First-principles data

PbHgTe2 (space group R-3m), at 1 GPa / r²SCAN / volume: 30.8 Å^3/atom
Pt₇Ge₂Si₂ (space group P3m1) / GGA-PBEsol / volume: 16.0 Å^3/atom
Ba2CoMoO6 (space group Fm-3m) / MACE-MPA-0 (machine-learned potential) / volume: 14.0 Å^3/atom; vs experiment: volume 13.22 Å³/atom (diffraction)
LuSi₂TaO₈ (space group I4̄), (001) biaxial strain, ε = -1.2% / GGA-PBE / volume: 9.8 Å^3/atom